## monoclinic bismuth tantalum oxide BiTaO5 in #9
DFT-HSE06 results
computed direct gap Eg^dir: 2.12 eV

## cubic beryllium oxide BeO in #223
DFT-HSE06 results
computed direct gap Eg^dir: 7.06 eV
experiment: BeO (P63mc): band gap 10.6 eV

## orthorhombic cesium sodium aluminum arsenide Cs2NaAlAs2 in #72
DFT-HSE06 results
computed direct gap Eg^dir: 2.29 eV
computed fundamental gap including spin–orbit effects: 2.07 eV

## tetragonal Li16O7(O2) in #139
DFT-HSE06 results
computed direct gap Eg^dir: 5.97 eV
density: 2.05 g cm⁻³
E_compound − E_competing phases: 51 meV atom⁻¹

## monoclinic NaAgNi2V2O8 in #11
DFT-HSE06 results
computed direct gap Eg^dir: 3.70 eV
computed fundamental gap including spin–orbit effects: 3.63 eV

## monoclinic Sn2Cl3F5 in #15
DFT-r2SCAN results
computed direct gap Eg^dir: 3.26 eV

## tetragonal copper sulfide Cu2S in #96
DFT-HSE06 results
computed direct gap Eg^dir: 1.88 eV
experiment: Cu2S (monoclinic low chalcocite, P21/c): smallest direct gap 1.47 eV (nanostructure, film, UV-visible reflectance)

## rocksaline MgMoN2
DFT-HSE06 results
computed direct gap Eg^dir: 2.38 eV

## rhombohedral silver tantalum tungsten oxide AgTaWO6 in #146
DFT-HSE06 results
computed direct gap Eg^dir: 3.38 eV
computed fundamental gap including spin–orbit effects: 3.18 eV
density: 8.11 g cm⁻³
E_compound − E_competing phases: 38 meV atom⁻¹

## SiC in Pbam
DFT-HSE06 results
computed direct gap Eg^dir: 3.74 eV
experiment: SiC (3C, F-43m): smallest direct gap 6.0 eV (298 K)

## rhombohedral In2SiB6O12 in #148
DFT-HSE06 results
computed direct gap Eg^dir: 4.71 eV
computed fundamental gap including spin–orbit effects: 4.54 eV

## krautite MnHAsO4·H2O
r²SCAN+U+rVV10 results
computed direct gap Eg^dir: 2.95 eV

## monoclinic potassium cadmium oxide K2CdO2 in #14
DFT-HSE06 results
computed direct gap Eg^dir: 1.85 eV

## monoclinic Cu3ZnAlSnO6 in #5
DFT-HSE06 results
computed direct gap Eg^dir: 2.39 eV
computed fundamental gap including spin–orbit effects: 2.36 eV

## monoclinic CsGaTiGeO6 in #5
DFT-HSE06 results
computed direct gap Eg^dir: 5.71 eV
computed fundamental gap including spin–orbit effects: 5.69 eV

## rhombohedral sodium yttrium sulfide NaYS2 in #166
DFT-r2SCAN results
computed direct gap Eg^dir: 3.54 eV